| Compound | Symmetry | Case | Functional | Remark | Result | lab value |
|---|---|---|---|---|---|---|
| CuO<sub>2</sub>Ti | R-3m | +3% biaxial strain parallel to (0001) | DFT (PBEsol) | - | volume 11.4 Å³/atom | - |
| CdHgS2 | P3m1 | P3m1 order with 33% unlike pairs | DFT (PBEsol) | - | lattice constant a 4.146 Å; lattice constant c 20.24 Å; density 6.234 g/cm³; mean distance to the nearest neighbour 2.532 Å | - |
| alpha-Ga | - | -1.2% biaxial strain parallel to (001) | SevenNet-0 (machine-learned potential) | doubtful: it relaxed to a cell whose proportions differ from the given one's by over 8% | volume 20.1 Å³/atom | unstrained Ga (Cmce): volume = 19.59 Å³/atom (diffraction) |
| ordered WS<sub>0.5</sub>Se<sub>1.5</sub> | P3m1 | under uniaxial strain of +1.5% in the [1-100] direction, other dimensions fixed | HSE06 hybrid DFT | - | calculated band gap 1.29 eV | - |
| rock-salt SrTe | Fm-3m | -1% uniaxial deformation along [111] | DFT (PBE) | - | energy relative to the unstrained cell 0.475 meV/atom; uniaxial stress, positive in tension -0.378 GPa | - |
| SSeSn | P-3m1 | - | r2SCAN+D3(BJ) | - | bulk modulus 34 GPa | - |
| ordered Hf<sub>0.75</sub>Zr<sub>0.25</sub>O<sub>2</sub> | Pmm2 | +0.8% biaxial strain parallel to (001) | PET-OMat-S (machine-learned potential) | - | energy relative to the unstrained cell 2.527 meV/atom; mean in-plane stress, positive in tension 4.402 GPa | - |
| AlBiO<sub>6</sub>Sc<sub>2</sub> | R3 | applied [11-20]–[0001] shear of +6.75% | DFT (PBE) | - | mean distance to the nearest neighbour 2.011 Å; shortest distance from Sc to its first shell of neighbours 2.037 Å; longest distance from Sc to its first shell of neighbours 2.345 Å | - |
| MgS<sub>4</sub>Y<sub>2</sub> | P-6m2 | - | DFT (PBE) | - | elastic constant C13 37.27 GPa; elastic constant C33 119.3 GPa; elastic constant C44 5.54 GPa; Poisson's ratio (Hill average) 0.428; longitudinal speed of sound in a polycrystal 4.819 km/s; transverse speed of sound in a polycrystal 1.713 km/s | - |
| BrClO<sub>2</sub>Sb<sub>2</sub> | - | nanosheet, uniaxially strained in-plane by +1.2%, normal to a shortest lattice vector | DFT (PBEsol) | - | mean electron mass 0.26 m_e | - |
| Hf2Nb2TaC5 | R3m | - | DFT (PBE) | doubtful: it includes the strain energy of another functional's geometry | energy of formation -0.80 eV/atom | - |
| Zn2SSe | P3m1 | - | HSE03 | - | calculated smallest direct gap 2.528 eV | - |
| Br<sub>4</sub>ORb<sub>6</sub> | R-3c | - | HSE06+D3(BJ) | - | calculated band gap 2.64 eV | - |
| ordered Sn<sub>0.25</sub>Ge<sub>0.75</sub>O<sub>2</sub> | P2 | -2% uniaxial deformation along [001] | DFT (PBEsol) | doubtful | hole mass (harmonic mean over directions) 3.526 m_e | - |
| MoSe<sub>2</sub>Te<sub>2</sub>W | P-6m2 | -0.5% biaxial strain parallel to (0001) | PBE+D3(BJ) | - | energy relative to the unstrained cell 0.718 meV/atom; mean in-plane stress, positive in tension -0.982 GPa | - |
| Sn | Pm-3m | - | SevenNet-0 (machine-learned potential) | - | bulk modulus 38 GPa | Sn (I41/amd): bulk modulus = 58.2 GPa (cast) |
| AuBi<sub>3</sub> | P4/mmm | at 4 gigapascals | DFT (PBEsol) | - | lattice constant a 3.083 Å; lattice constant c 11.92 Å; density 12.07 g/cm³; mean distance to the nearest neighbour 2.821 Å; shortest distance from Bi to its first shell of neighbours 2.734 Å; longest distance from Bi to its first shell of neighbours 3.228 Å | - |
| Mg2HgIn2Sn | Pm | - | r2SCAN meta-GGA | - | density of states within about 0.4 eV of the Fermi level 0.368 states/eV per atom | - |
| Sc5AlN6 | P2/m | -1% uniaxial strain along [001] | DFT (PBEsol) | - | energy relative to the unstrained cell 1.411 meV/atom; uniaxial stress, positive in tension -4.069 GPa | - |
| F<sub>6</sub>InLiTl<sub>2</sub> | Fm-3m | under uniaxial strain of +2% in the [001] direction, other dimensions fixed | DFT (PBE) | - | energy relative to the unstrained cell 0.790 meV/atom; uniaxial stress, positive in tension 0.786 GPa | - |
| BGaSb<sub>2</sub> | P-6m2 | - | DFT-LDA | - | volume 26.3 Å³/atom | - |
| Mg3Zn2O5 | R-3m | at 8 GPa | DFT (PBE) | - | change in volume -4.560 % | - |
| MoNbS4 | Cmmm | - | LAK | - | density of states within about 0.2 eV of the Fermi level 0.643 states/eV per atom | - |
| PbPdRuZn | P4mm | +1.6% biaxial strain parallel to (001) | r2SCAN+rVV10 | - | volume 16.4 Å³/atom | - |
| As<sub>2</sub>CoNi | P-3m1 | -1.6% uniaxial deformation along [11-20] | r2SCAN meta-GGA | - | density of states within about 0.2 eV of the Fermi level 0.638 states/eV per atom; mean Fermi velocity 4.481 10⁵ m/s | - |
| AlAsInSb | R3m | - | PET-OMAD-S (machine-learned potential) | - | energy of formation -0.18 eV/atom | - |
| skutterudite CeP<sub>12</sub>Ru<sub>4</sub> | - | - | r2SCAN meta-GGA | - | calculated band gap 0.32 eV | band gap = 0.08 eV (filled skutterudite, NMR) |
| α-quartz GeO<sub>2</sub> | P3<sub>2</sub>21 | +2% biaxial strain parallel to (0001) | DFT (PBEsol) | - | static permittivity 6.3 | unstrained GeO2 (P42/mnm): static permittivity = 14.5 (single crystal, in the basal plane, infrared reflectance) |
| TiSiO4 | Cmmm | - | PET-MAD-S 1.6 (machine-learned potential) | - | lowest optical phonon at the zone centre (negative if imaginary) 115.2 cm⁻¹ | - |
| AlCu<sub>2</sub>O<sub>4</sub>Sc | C2/m | - | SevenNet-0+D3(BJ) (machine-learned potential) | - | shear modulus (Hill average) 54.17 GPa; Young's modulus (Hill average) 144.3 GPa; Poisson's ratio (Hill average) 0.332; longitudinal speed of sound in a polycrystal 6.695 km/s; transverse speed of sound in a polycrystal 3.356 km/s; elastic Debye temperature 498.7 K | - |
| ordered In<sub>0.5</sub>Ga<sub>1.5</sub>O<sub>3</sub> | R-3 | ordered, space group R-3, 50% unlike pairs | SevenNet-l3i5 (machine-learned potential) | - | energy of formation -1.72 eV/atom | - |
| wurtzite GaAs | P63mc | on the lattice of AlAs | GFN1-xTB (tight binding) | - | lowest optical phonon at the zone centre (negative if imaginary) 31.63 cm⁻¹ | - |